First-principles data

cubic Zr2YNaO6 in No. 225 by MACE-MPA-0 (machine-learned potential) (remark: without LO-TO splitting) → ω_max(Γ) 871 1/cm
w-BN in No. 186, (10-10) plane strained biaxially by +1.6%, remaining dimensions unchanged by r2SCAN+D3(BJ)-ATM (remark: without LO-TO splitting) → ω_max(Γ) 1126 1/cm; vs experimental value: unstrained BN (hexagonal, AA' stacking, P63/mmc): highest zone-centre phonon = 1367 cm⁻¹ (infrared spectroscopy)
1T-PtSe2 by DFT-LDA (remark: without LO-TO splitting) → ω_max(Γ) 219 1/cm
MgZnO2 in P-4m2 by SevenNet-0 (machine-learned potential) (remark: without LO-TO splitting) → ω_max(Γ) 514 1/cm